MgCu2-type ScAl2, P = 3 GPa by PBEsol → V/N 17.3 A^3/atom
GaSi2VO8 (I-4m2) by PBE → V/N 9.6 A^3/atom
Tc2Al (I4/mmm), -2.25% uniaxial strain along [001] by optB88-vdW → V/N 14.2 A^3/atom
MgZnO2 (R3m, #160), (0001)-plane biaxial strain: -1.5% by PBE → V/N 12.0 A^3/atom
K2TaNbO6 (P4/mmm, #123) by WC → V/N 12.7 A^3/atom
CeAuSn (P63mc, #186) by PBEsol → V/N 23.9 A^3/atom; vs observed: volume = 24.89 Å³/atom (diffraction)
MnCdTe2 (R3m, #160) by LDA (remark: not the ground state) → V/N 31.5 A^3/atom
W4Mo3 (Fmm2, #42) by PET-OMAD-S (machine-learned potential) → V/N 15.6 A^3/atom
Ge5Si11 (Pm, #6) by Tersoff (force field) → V/N 20.8 A^3/atom
cubic perovskite YAlO3 by PBE → V/N 10.2 A^3/atom; vs observed: YAlO3 (P63/mmc): volume = 12.34 Å³/atom (diffraction)
WVO4 (Cmmm, #65) by MACE-MPA-0 (machine-learned potential) (remark: doubtful: it relaxed to a cell whose proportions differ from the given one's by over 8%) → V/N 11.5 A^3/atom
BC8 Ge by GFN1-xTB (tight binding) → V/N 22.6 A^3/atom; vs observed: Ge (Fd-3m): volume = 22.63 Å³/atom (298 K, diffraction)
B2 RuAl (Pm-3m), +1% uniaxial strain along [111] by PBE → V/N 13.6 A^3/atom; vs observed: unstrained RuAl (Pm-3m): volume = 13.39 Å³/atom (diffraction)
ferroelectric orthorhombic HfO2 by SevenNet-0 (machine-learned potential) → V/N 11.2 A^3/atom; vs observed: HfO2 (P21/c): volume = 11.53 Å³/atom (diffraction)
delafossite CuAlO2 (R-3m) by PET-OMAD-S+D3(BJ) (machine-learned potential) → V/N 9.7 A^3/atom; vs observed: volume = 10.04 Å³/atom (diffraction)
Cu3Se2 (P-421m), +0.75% biaxial strain in the (001) plane by PBEsol → V/N 17.0 A^3/atom; vs observed: unstrained Cu3Se2 (P-421m): volume = 17.56 Å³/atom (diffraction)